{"compound": "WC-type molybdenum phosphide", "system": "+0.8% uniaxial strain parallel to [11̄00]", "method": "DFT-HSE06", "atomic volume [Å3/atom]": 14.1, "measured": "unstrained MoP (P-6m2): volume = 14.35 Å³/atom (diffraction)"}
{"compound": "La2Zn2AsSbO2", "space_group": "P4mm", "method": "AM05", "atomic volume [Å3/atom]": 19.6}
{"compound": "2H-tungsten telluride", "system": "+0.8% uniaxial strain parallel to [0001]", "method": "rVV10", "atomic volume [Å3/atom]": 26.8}
{"compound": "trigonal LaYCu₂S₄", "space_group": "P3̄m1", "method": "DFT-r2SCAN", "atomic volume [Å3/atom]": 27.5}
{"compound": "orthorhombic PbLaAgSeTe₂", "space_group": "Cmcm", "method": "BLYP", "atomic volume [Å3/atom]": 33.3}
{"compound": "monoclinic Sn₂Cd₂STe₂Se", "space_group": "Pm", "method": "rVV10", "atomic volume [Å3/atom]": 29.0}
{"compound": "Hf2Ge", "space_group": "I4/mcm", "system": "-1% biaxial strain in the (001) plane", "method": "HISS", "atomic volume [Å3/atom]": 18.9}
{"compound": "HfZrPt4Ni2", "space_group": "I4/mmm", "method": "DFT-PBEsol", "atomic volume [Å3/atom]": 14.9}
{"compound": "Li2ThPbSe4", "space_group": "P2/m", "method": "r2SCAN+SOC", "atomic volume [Å3/atom]": 25.5}
{"compound": "monoclinic MgSbO₂F", "space_group": "P2₁/m", "system": "+1% uniaxial strain parallel to [001]", "method": "DFT (LDA)", "atomic volume [Å3/atom]": 12.7}
{"compound": "monoclinic Y₂ScAu₃O₆", "space_group": "C2/m", "method": "DFT-PBEsol", "atomic volume [Å3/atom]": 15.2}
{"compound": "tetragonal V₂NiCu", "space_group": "P4/mmm", "method": "DFT-HSE06", "atomic volume [Å3/atom]": 11.9}
{"compound": "cubic Ca₆ZrSe₈", "space_group": "Fm3̄m", "system": "-1.5% biaxial strain parallel to (001)", "method": "DFT-PBEsol", "atomic volume [Å3/atom]": 25.7}
{"compound": "monoclinic ZnSiPAs", "space_group": "Cc", "method": "DFT-PBEsol", "atomic volume [Å3/atom]": 19.9}
{"compound": "HfReSn2S8", "space_group": "C2/m", "method": "GAM", "atomic volume [Å3/atom]": 23.9}
{"compound": "tetragonal Li₂MgZnBi₂", "space_group": "P4̄m2", "method": "DFT-PBEsol", "atomic volume [Å3/atom]": 24.3}
{"compound": "tetragonal Y₃RuZn₂", "space_group": "P4/mmm", "method": "PET-OMat-S (machine-learned potential)", "atomic volume [Å3/atom]": 21.9}
{"compound": "orthorhombic SnGeO₄", "space_group": "Cmmm", "method": "DFT (LDA)", "atomic volume [Å3/atom]": 10.5}
{"compound": "hexagonal magnesia (MgO)", "space_group": "P6₃/m", "method": "DFT-PBEsol", "atomic volume [Å3/atom]": 14.3, "measured": "MgO (Fm-3m): volume = 9.35 Å³/atom (300 K, diffraction)"}
{"compound": "trigonal TiNb₂V₂N₅", "space_group": "P3m1", "method": "r2SCAN+SOC", "atomic volume [Å3/atom]": 9.7}
{"compound": "monoclinic HfWMo₂Te₈", "space_group": "C2", "method": "SCAN+rVV10", "atomic volume [Å3/atom]": 26.5}
{"compound": "cubic Ag₃Ga", "space_group": "Pm3̄m", "system": "-1.6% biaxial strain parallel to (111)", "method": "DFT-PBEsol", "atomic volume [Å3/atom]": 16.1}
{"compound": "monoclinic palladium diselenide (PdSe₂)", "space_group": "P2₁/c", "method": "DFT-PBEsol", "remark": "doubtful: the cell's symmetry or starting geometry may have kept it from a lower structure", "atomic volume [Å3/atom]": 20.7, "measured": "PdSe2 (Pbca): volume = 21.20 Å³/atom (diffraction)"}
{"compound": "BaAg2Ga3", "space_group": "P6/mmm", "method": "vdW-DF3-opt1", "atomic volume [Å3/atom]": 21.0}
{"compound": "monoclinic SnSi₂Ge₂O₉", "space_group": "C2", "method": "vdW-DF3-opt2", "atomic volume [Å3/atom]": 12.0}
{"compound": "Hf3Ag", "space_group": "P4/mmm", "method": "optPBE-vdW", "atomic volume [Å3/atom]": 21.1}
{"compound": "Ge2S3Se", "space_group": "P1", "method": "HSE06+D3(BJ)", "atomic volume [Å3/atom]": 25.4}
{"compound": "tetragonal Tl₂SnTe", "space_group": "I4̄2d", "method": "GAM", "atomic volume [Å3/atom]": 45.4}
{"compound": "TaZrC", "space_group": "P3m1", "method": "DFT-HSE06", "atomic volume [Å3/atom]": 15.2}
{"compound": "monoclinic TiB₃", "space_group": "C2/m", "method": "DFT-PBEsol", "atomic volume [Å3/atom]": 8.3}
{"compound": "orthorhombic NbVN₂", "space_group": "Pmc2₁", "method": "AM05", "atomic volume [Å3/atom]": 9.6}
{"compound": "tetragonal Y₃PdAg₂", "space_group": "P4/mmm", "method": "DFT-HSE06", "atomic volume [Å3/atom]": 23.3}